Simulation summary

trigonal CsTa(PO4)2 (P-3m1) was studied in r²SCAN, where its ρ equals 4.03 g cm⁻³, its energy relative to the most stable decomposition products equals 5 meV atom⁻¹ and its cohesive energy (E_coh) equals 5.86 eV per atom.
monoclinic Bi6TiO8(PO4)2 (C2) was studied in HSE, where its total magnetic moment per atom equals 0.00 μB/atom.
orthorhombic potassium nickel phosphate (Pna21) was studied in r2SCAN+U, where its ρ equals 3.26 g cm⁻³ and its energy relative to the most stable decomposition products equals 28 meV atom⁻¹.
AgInTeSe (Cc) was studied in r2SCAN+rVV10, where its B0 equals 49 GPa.
Within the RPA on formation and cohesion (on r2SCAN's orbitals), rhombohedral cadmium titanium oxide is found to have a cohesive energy in the random-phase approximation of 5.07 eV per atom.
tetragonal Sc3MgIn4 (I4/mmm) was studied in r²SCAN, where its ρ equals 5.81 g cm⁻³, its energy relative to the most stable decomposition products equals 23 meV atom⁻¹, its cohesive energy (E_coh) equals 3.39 eV per atom and its density of states at the Fermi energy equals 0.47 per eV per atom.
Within r2SCAN+U, tetragonal SrV4O9 (P4/n) is found to have a volume of 13.3 Å³/atom. As measured, it has a volume of 13.19 Å³/atom (diffraction).
Within r²SCAN, monoclinic ScSe5 (P21/c) is found to have a volume of 27.1 Å³/atom.
orthorhombic ThNi5P2 (Immm) was studied in r²SCAN, where its B0 equals 184 GPa.
Within r²SCAN, stannite-type Cu2HgSnSe4 is found to have an elastic shear modulus of 22 GPa and a modulus of elasticity in tension of 58 GPa.
Within HSE, triclinic ordered Hf0.75Zr0.25O2 (P1) is found to have a total magnetic moment per atom of 0.00 μB/atom.
Within the RPA on formation and cohesion (on r2SCAN's orbitals), α-boron trioxide (P3121) is found to have a cohesive energy in the random-phase approximation of 6.29 eV per atom and an energy of formation from the elements within the RPA of -2.58 eV per atom. In the lab, it shows a cohesive energy of 6.4718 eV per atom (hexagonal, 0 K) and a formation enthalpy of -1272.8 kJ/mol, or -2.6383 eV/atom (hexagonal, 298 K).
Within G0W0 with spin-orbit coupling, monoclinic Ga2AlAsTe3 (Cm) is found to have a theoretical energy gap of 1.07 eV.
Within r²SCAN, cubic Hf3MoN4 (Pm-3m) is found to have a volume of 11.3 Å³/atom.
Within HSE, orthorhombic Li3FeIn2O6 (Fddd) is found to have a theoretical smallest valence-to-conduction band separation at the same k-point of 3.77 eV, a ρ of 5.42 g cm⁻³ and an energy relative to the most stable decomposition products of 28 meV atom⁻¹.
orthorhombic MgFeTi4O10 (Amm2) was studied in r2SCAN+U (remark: not an altermagnet), where its current spin polarization P (maximized over direction) equals 0.00 %, its largest altermagnetic band splitting equals 0.00 eV and its average altermagnetic spin splitting equals 0.000 eV.
Within r²SCAN, orthorhombic K2Mg3H8 (Cmmm) is found to have a total magnetic moment per atom of 0.00 μB/atom.
A (011) slab of orthorhombic Al4SiC4 (Pnma) was studied in r²SCAN, where its γ_surf equals 1.90 J/m2.
Within r2SCAN+rVV10, monoclinic Mg2Sn2As3P (C2) is found to have a total magnetic moment per atom of 0.00 μB/atom.
Within r²SCAN, tetragonal SrCo2Ge2 (I4/mmm) is found to have an elastic shear modulus of 53 GPa and a modulus of elasticity in tension of 127 GPa.
A (110) slab of orthorhombic MnAl6 was studied in r²SCAN, where its vacuum work function equals 4.14 eV.
AgCuIn2Sn2S8 (Imm2) was studied in r²SCAN, where its elastic shear modulus equals 28 GPa and its modulus of elasticity in tension equals 75 GPa.
Within r²SCAN, hexagonal Nb2MnCo3 (P63/mmc) is found to have a largest atom-resolved magnetic moment of 2.79 μ_B, a net magnetization of 0.00 T, a modulus of the electron spin polarization P(EF) of 0.00 % and a FM stabilisation energy against the most favourable competing order of -31 meV per magnetic atom.
Within r²SCAN, rhombohedral rhodium sesquioxide (R-3c) is found to have an E_form of -0.90 eV per atom. As measured, Rh2O3 (phase not stated) has a formation enthalpy of -91.5 kcal/mol, or -0.794 eV/atom (298 K).